At the PBEsol level, Cs (P6$_3$/mmc, hexagonal) shows a volume of 108.5 Å³/atom. Experiment gives Cs (Im-3m) a volume of 111.66 Å³/atom (78 K, diffraction).
According to PBEsol, Si$_5$C$_3$Ge$_2$ (R3m, rhombohedral) (biaxially strained by +1% in the (0001) plane) has a volume of 13.7 Å³/atom.
According to r2SCAN, betaII-Li$_3$VO$_4$ has a volume of 10.5 Å³/atom. Experimentally, it has a volume of 10.65 Å³/atom (diffraction).
At the revPBE level, ordered PbS$_{0.5}$Se$_{0.5}$ (C2/m, monoclinic) shows a volume of 29.6 Å³/atom.
At the MACE-MPA-0 (machine-learned potential) level, Ta$_2$SbVO$_{10}$ (Pm, monoclinic) shows a volume of 12.3 Å³/atom.
At the MACE-MPA-0 (machine-learned potential) level, CaFeF4 (I4/mcm) (-2.4% biaxial strain in the (001) plane) shows a volume of 12.8 Å³/atom.
At the PET-OMat-S (machine-learned potential) level, cubic SrTiO$_3$ (Pm$\bar{3}$m, cubic) (biaxially strained by +2% in the (110) plane) shows a volume of 12.6 Å³/atom. In experiments on unstrained SrTiO3 (Pm-3m), the volume is 11.91 Å³/atom (diffraction).
At the PBEsol level, MgCdZn2Se4 (Pm) shows a volume of 24.7 Å³/atom.
According to PET-OMat-S (machine-learned potential), Be12Ni (I4/mmm) has a volume of 8.2 Å³/atom.
At the PBE level, AuB3O6 (C2) shows a volume of 12.4 Å³/atom.
At the PBEsol level, ordered Hf$_{0.5}$Zr$_{0.5}$N (P4mm, tetragonal) (biaxially strained by +1% in the (001) plane) shows a volume of 11.7 Å³/atom.
At the r2SCAN level, ordered PbI$_{0.25}$Br$_{1.75}$ (Cm, monoclinic) shows a volume of 38.3 Å³/atom.